In8N5P3 (P3m1) | PET-OMat-S (machine-learned potential) | V/N 19.6 Å^3/atom
ZrHgH6 (R-3m) | DFT-PBEsol | V/N 8.2 Å^3/atom
MoW3S4Se4 (Cm), ε_biax = +1.6% in the (100) plane | GFN1-xTB (tight binding) | V/N 18.5 Å^3/atom
NiCrAs (P-62m), ε_biax = -3.6% in the (0001) plane | MACE-MPA-0 (machine-learned potential) | V/N 12.9 Å^3/atom [lab value: unstrained NiCrAs (P-62m): volume 13.09 Å³/atom (diffraction)]
ZrWS3Te (P-6m2) | PBE+D3(BJ) | V/N 20.4 Å^3/atom
PtCoMn (I4mm) | DFT-PBEsol | V/N 12.6 Å^3/atom
Sn5Ba (P6/mmm) | DFT-r2SCAN | V/N 30.4 Å^3/atom
rhombohedral WS2 | optB88-vdW | V/N 18.4 Å^3/atom [lab value: volume 17.74 Å³/atom (diffraction)]
Ca3PSb (Pmm2), ε_biax = -0.75% in the (010) plane | r2SCAN+D3(BJ) | V/N 33.8 Å^3/atom
Zr2ScNaO6 (Fm-3m) | MACE-MPA-0 (machine-learned potential) | V/N 14.2 Å^3/atom
RbCsFCl (P4mm) | SevenNet-l3i5 (machine-learned potential) | V/N 35.6 Å^3/atom
rock-salt RbBr (Fm-3m), +3% biaxial strain in the (110) plane | DFT-PBE | V/N 44.8 Å^3/atom [lab value: unstrained RbBr (Fm-3m): volume 40.65 Å³/atom (diffraction)]
Ni4GeSi (C2/m), external pressure of 6 GPa | CHGNet 0.3.0 (machine-learned potential) (remark: doubtful) | V/N 12.5 Å^3/atom
SiSn (Cc) | DFT (LDA) | V/N 25.5 Å^3/atom
Al2Ga3As5 (R3m) | DFT-PBEsol | V/N 22.7 Å^3/atom
Co3PdSi8 (Cmmm), at 4 GPa | CHGNet 0.3.0 (machine-learned potential) | V/N 13.2 Å^3/atom
zinc-blende LiBr | SevenNet-0 (machine-learned potential) | V/N 26.1 Å^3/atom [lab value: LiBr (Fm-3m): volume 20.81 Å³/atom (diffraction)]
Pb2SiGeO8 (Pm) | DFT-PBE | V/N 11.6 Å^3/atom
NbAs (I41md), ε_biax = -1.5% in the (100) plane | PET-OMat-S (machine-learned potential) | V/N 17.6 Å^3/atom [lab value: unstrained NbAs (I41md): volume 17.39 Å³/atom (diffraction)]
AuAlO3 (C2/c) | DFT-PBE | V/N 11.9 Å^3/atom
SnGeO4 (I41md), ε_biax = +3% in the (001) plane | DFT-PBE | V/N 11.6 Å^3/atom
2H-NbS2 | r2SCAN+rVV10 | V/N 19.7 Å^3/atom
Cd8S7Se (P2/m) | DFT-PBEsol | V/N 20.1 Å^3/atom
Rh3IrMn11 (Fm-3m) | DFT-PBE | V/N 14.6 Å^3/atom